Computed values

AM05 predicts that RuGe (P6/mmm) has a density of electronic states g(E) within roughly 0.2 eV on either side of the Fermi level of 1.311 states/eV per atom.
LAK predicts that HfSi$_{4}$C$_{3}$Ge$_{2}$ (Imm2) has a density of electronic states g(E) within roughly 0.2 eV on either side of the Fermi level of 0.207 states/eV per atom.
HSE gives MoCrGaC (P-3m1) a density of electronic states g(E) within roughly 0.2 eV on either side of the Fermi level of 0.371 states/eV per atom.
GGA-PBEsol gives CrTi$_{3}$B$_{4}$ (R$\bar{3}$m) a density of electronic states g(E) within roughly 0.2 eV on either side of the Fermi level of 0.404 states/eV per atom.
LDA predicts that Al$_{6}$FeGe$_{2}$ (P$\bar{6}$2m) has a density of electronic states g(E) within roughly 0.2 eV on either side of the Fermi level of 0.285 states/eV per atom.
HSE gives Ni$_{4}$FePd$_{4}$ (I4/mmm) a density of electronic states g(E) within roughly 0.2 eV on either side of the Fermi level of 0.374 states/eV per atom, a DOS spin polarization near E$_{F}$ of -44.16 % and a highest spin magnetic moment among all atomic sites of 3.644 μB.
optB88-vdW predicts that V$_{3}$B$_{4}$ (Immm) (+3% strain along [001], no Poisson relaxation) has a density of electronic states g(E) within roughly 0.2 eV on either side of the Fermi level of 0.441 states/eV per atom.
optB88-vdW predicts that Mn (P6$_{3}$/mmc) (pressurized to 5 GPa) has a density of electronic states g(E) within roughly 0.2 eV on either side of the Fermi level of 1.319 states/eV per atom.
v2-sregTM gives Ni2In3 (P-3m1) (+1.5% uniaxial strain along [11-20], other dimensions held) a density of electronic states g(E) within roughly 0.2 eV on either side of the Fermi level of 0.349 states/eV per atom.
r2SCAN+rVV10+SOC gives Mg3RuPd2InGe2 (Amm2) a density of electronic states g(E) within roughly 0.2 eV on either side of the Fermi level of 0.394 states/eV per atom.
WC gives Pt$_{6}$ZnMg (Fm$\bar{3}$m) (under biaxial strain of -0.8% in the (111) plane) a density of electronic states g(E) within roughly 0.2 eV on either side of the Fermi level of 0.877 states/eV per atom.
OFR2 gives Ir$_{7}$Cu (Fm$\bar{3}$m) (under biaxial strain of -1% in the (001) plane) a density of electronic states g(E) within roughly 0.2 eV on either side of the Fermi level of 1.339 states/eV per atom.
GGA-PBEsol gives GaHgLa (P6$_{3}$/mmc) (using the LaZnGa cell parameters) a density of electronic states g(E) within roughly 0.2 eV on either side of the Fermi level of 0.783 states/eV per atom.
mBEEF gives TaTiSi (P4/nmm) a density of electronic states g(E) within roughly 0.2 eV on either side of the Fermi level of 0.494 states/eV per atom.
r²SCAN gives Ti$_{3}$HfC$_{3}$Si (R3m) a density of electronic states g(E) within roughly 0.2 eV on either side of the Fermi level of 0.269 states/eV per atom.
GGA-PBEsol gives Sn$_{4}$Zn$_{2}$Ba$_{3}$ (C2/m) ((001) plane strained biaxially by +2%, remaining dimensions unchanged) a density of electronic states g(E) within roughly 0.2 eV on either side of the Fermi level of 0.294 states/eV per atom, a strain energy of 7.648 meV per atom and an avg. in-plane stress (+ = tension) of 1.863 GPa.
rev-vdW-DF2 gives Pt$_{2}$NbSSe$_{5}$ (P3m1) a density of electronic states g(E) within roughly 0.2 eV on either side of the Fermi level of 0.328 states/eV per atom.
HSE gives RhIrTa$_{6}$ (Pm$\bar{3}$) a density of electronic states g(E) within roughly 0.2 eV on either side of the Fermi level of 0.281 states/eV per atom, a VRH shear modulus G of 134.9 GPa, a VRH-averaged elastic modulus E of 343.8 GPa, a single-crystal elastic constant C11 of 515.5 GPa, a single-crystal elastic constant C12 of 122.5 GPa and a single-crystal elastic constant C44 of 104.5 GPa.
BLYP predicts that Al$_{3}$Cu$_{3}$Ag (I4mm) has a density of electronic states g(E) within roughly 0.2 eV on either side of the Fermi level of 0.213 states/eV per atom.
PBEsol+SOC predicts that L12 Pd$_{3}$Fe (-0.8% [110] uniaxial strain) has a density of electronic states g(E) within roughly 0.2 eV on either side of the Fermi level of 0.905 states/eV per atom, a highest spin magnetic moment among all atomic sites of 3.243 μB and a max. abs. orbital moment on a single atom of 0.075 μB. In experiments on unstrained Pd3Fe (ordered AuCu3 type, Pm-3m), the ordered moment is 2.73 μB (for Fe).
GGA-PBEsol gives ZnHgPbTe$_{3}$ (I4mm) (pressurized to 4 GPa) a density of electronic states g(E) within roughly 0.2 eV on either side of the Fermi level of 0.434 states/eV per atom.
r²SCAN predicts that TaGeSe$_{2}$ (P6$_{3}$/mmc) has a density of electronic states g(E) within roughly 0.2 eV on either side of the Fermi level of 0.420 states/eV per atom, a VRH shear modulus G of 33.38 GPa, a VRH-averaged elastic modulus E of 86.32 GPa, a single-crystal elastic constant C11 of 141.7 GPa, a single-crystal elastic constant C12 of 41.38 GPa and a single-crystal elastic constant C13 of 20.40 GPa.
GGA-PBEsol predicts that FeIn (P6/mmm) (spins 120° order) has a density of electronic states g(E) within roughly 0.2 eV on either side of the Fermi level of 1.085 states/eV per atom, a highest spin magnetic moment among all atomic sites of 1.879 μB and an energy difference E − E(ferromagnetic start) of 233.7 meV per Fe atom.
r²SCAN gives NiSi (Pmmn) a density of electronic states g(E) within roughly 0.2 eV on either side of the Fermi level of 0.258 states/eV per atom and an average Fermi velocity of 6.173 10⁵ m/s.
r2SCAN+SOC gives Au$_{2}$Hf (I4/mmm) a density of electronic states g(E) within roughly 0.2 eV on either side of the Fermi level of 0.482 states/eV per atom and an average Fermi velocity of 3.165 10⁵ m/s.
TPSS gives AuKRbBr$_{4}$ (Pmmm) a density of electronic states g(E) within roughly 0.2 eV on either side of the Fermi level of 0.413 states/eV per atom.
BEEF-vdW gives Ga$_{2}$Fe$_{2}$Se$_{5}$ (P$\bar{3}$m1) (remark: not the ground state) a density of electronic states g(E) within roughly 0.2 eV on either side of the Fermi level of 0.921 states/eV per atom, a DOS spin polarization near E$_{F}$ of -69.50 % and a highest spin magnetic moment among all atomic sites of 3.272 μB.
vdW-DF3-opt1 gives CuSbTe$_{2}$ (Cmmm) a density of electronic states g(E) within roughly 0.2 eV on either side of the Fermi level of 0.493 states/eV per atom.
LAK gives Al$_{2}$Sr$_{3}$Ge$_{2}$ (Immm) (under biaxial strain of -2.25% in the (100) plane) a density of electronic states g(E) within roughly 0.2 eV on either side of the Fermi level of 0.264 states/eV per atom.
r²SCAN gives NiY$_{2}$Ge$_{6}$ (Amm2) (remark: doubtful: the k-mesh, or the interpolation on it, may be too coarse) a density of electronic states g(E) within roughly 0.2 eV on either side of the Fermi level of 0.239 states/eV per atom.
r²SCAN gives Sn$_{2}$Co$_{2}$Au (Pmma) a density of electronic states g(E) within roughly 0.2 eV on either side of the Fermi level of 0.486 states/eV per atom, a DOS spin polarization near E$_{F}$ of -14.85 % and a highest spin magnetic moment among all atomic sites of 1.101 μB.
GGA-PBEsol predicts that Co$_{2}$NbTa (P2$_{1}$/m) has a density of electronic states g(E) within roughly 0.2 eV on either side of the Fermi level of 0.612 states/eV per atom.